Computed values

At the EAM (force field) level, L10 NiFe [P4/mmm] shows a volume of 10 Å³ per atom. Experiment gives it a volume of 11.49 Å³/atom (diffraction).

According to GFN1-xTB (tight binding), germanium has a volume of 24 Å³ per atom. When it is measured, the volume is 22.64 Å³/atom (298 K, diffraction).

According to PBE, Zn3SSe2 [P3m1] has a volume of 22 Å³ per atom.

At the PBEsol+D3(BJ) level, tetragonal Sr2S3 [I41md] shows a volume of 23 Å³ per atom.

At the SevenNet-0 (machine-learned potential) level, rhombohedral ordered YIn0.5Al0.5O3 [R3] shows a volume of 12 Å³ per atom.

At the PBEsol level, monoclinic Hf4Zr2CN5 [Cm] shows a volume of 12 Å³ per atom.

At the PET-OMat-S (machine-learned potential) level, monoclinic PtNiGe2 [P21/m] shows a volume of 15 Å³ per atom.

According to PBEsol, tetragonal ordered Hf0.5Zr0.5O2 [P-421m] has a volume of 13 Å³ per atom.

At the PBE level, monoclinic ordered InP0.25As0.75 [Cm] shows a volume of 29 Å³ per atom.

At the PBEsol level, wurtzite cadmium selenide shows a volume of 28 Å³ per atom. Experimentally, it has a volume of 28.05 Å³/atom (diffraction).

At the r²SCAN level, In2PSb [P3m1] shows a volume of 30 Å³ per atom.

According to PET-OMat-S (machine-learned potential), monoclinic ordered Mg0.5Hg0.5Se0.5Te0.25S0.25 [Pm] has a volume of 29 Å³ per atom.